Compound, Symmetry, Case, Method, Remark, VBM depth below vacuum [eV], measured
c-BN, -, "(110) facet, 3.8 Å thin film", HSE06@PBE, -, 7.19, -
ordered In0.5Al0.5N, Pna21, "(100) facet, 8.6 Å thin film", HSE06@PBE, -, 6.12, -
ZrO2, P42/nmc, "(100) surface, 14.3 Å film", DFT (r2SCAN), -, 6.00, -
Bi3SbTe6, Pm, "ultrathin sheet, 2-layer stack", PBE+D3, doubtful, 4.90, -
cristobalite-type GeO2, P41212, "(001) facet, 7.3 Å thin film", PBE+D3(BJ), -, 7.84, -
Si, -, "(110) facet, 3.8 Å layer with hydrogen surface passivation", HSE06@PBE, -, 5.51, -
C3Si, R3m, "(11-20) facet, 5.6 Å thin film", DFT (r2SCAN), -, 5.19, -
hexagonal TeZn, P63mc, "(11-20) facet, 6.4 Å thin film", DFT-PBEsol, -, 5.47, TeZn (F-43m): ionisation energy 5.79 eV
PbS2Zn, R3m, "(11-20) facet, 5.8 Å thin film", HSE06@PBE, -, 5.91, -
AlLuN3Sc, Imm2, "(010) facet, 6.8 Å thin film", DFT (LDA), -, 3.86, -
BaTe3, P-421m, "(100) facet, 4.0 Å thin film", hybrid DFT (HSE06), -, 4.80, -
BaBrI, -, "neutral V_I center in a sheet, 36-atom supercell", PBE+D3(BJ), doubtful, 3.71, -
CaClH, P63/mmc, "(11-20) facet, 5.8 Å thin film", DFT-PBE, -, 4.57, -
YCN, C2/m, "(010) surface, 7.4 Å film", hybrid DFT (HSE06), -, 3.29, -
rock-salt PbTe, Fm-3m, "(001) facet, 16.4 Å thin film", DFT (r2SCAN), -, 4.79, PbTe (Fm-3m): ionisation energy 5 eV (photoemission threshold)
AsPSiZn, Cc, "(010) facet, 7.7 Å thin film", HSE06@PBE, -, 5.73, -
ordered AlP0.5As0.5, Pmn21, "(100) facet, 7.9 Å thin film", WC, -, 5.52, -
14H-CdI2, -, "ultrathin sheet, 2-layer stack", PBE+D3(BJ), -, 6.25, -
Mo3S4Se2, -, "neutral V_S center (site 2 of 4) in a sheet, 27-atom supercell", DFT (LDA), -, 5.69, -
AlTaO4, Pbcn, "(010) surface, 11.3 Å film", DFT-PBE, -, 7.07, -
HgTe, F-43m, "(110) surface, 9.4 Å film", DFT-PBE, -, 5.00, HgTe (F-43m): ionisation energy 5.5 eV (photoelectric threshold)
HfO4Sr2, Pbam, "(010) facet, 5.2 Å thin film", PBE0@PBE, -, 5.68, -
Br2Pb, Cmce, "ultrathin sheet, 3-layer stack", rev-vdW-DF2, -, 7.01, -
GeSb2Te4, -, ultrathin sheet, hybrid DFT (HSE06), doubtful, 4.74, -
monoclinic InO4Ta, -, "(010) facet, 11.6 Å thin film", r²SCAN+rVV10, -, 7.33, -
HfO4W, P21, "(100) facet, 9.8 Å thin film", HSE03, -, 4.94, -
BeSSe2Zn2, P3m1, "(11-20) facet, 9.5 Å thin film", DFT-PBEsol, -, 5.77, -
Sb2Se3, Pnma, "ultrathin sheet, thickness 1 layer", PBE+D3(BJ), -, 5.17, "Sb2Se3 (orthorhombic, Pbnm setting, Pnma): ionisation energy 5.13 eV ((100) face, XPS valence band edge and secondary electron cut-off)"
ILi, Fm-3m, "(110) facet, 10.5 Å thin film", LAK, -, 5.95, ILi (Fm-3m): ionisation energy 7.3 eV (photoemission threshold)
ZrSe3, P21/m, "sheet, 1 layer", LDA+SOC, -, 5.44, -
HfSiO4, F-43m, "(110) surface, 11.6 Å film", DFT-PBEsol, -, 5.50, -
ZrTiO4, Pmc21, "(110) surface, 3.6 Å film", RPBE, -, 7.12, -